Calculated properties

compound & symmetry & method & volume per atom [Å3/atom] & lab value \\
\hline
YIr$_{3}$B$_{2}$ & P6/mmm & r²SCAN & 13.4 & YIr3B2 (C2/m): volume 13.18 Å³/atom (diffraction) \\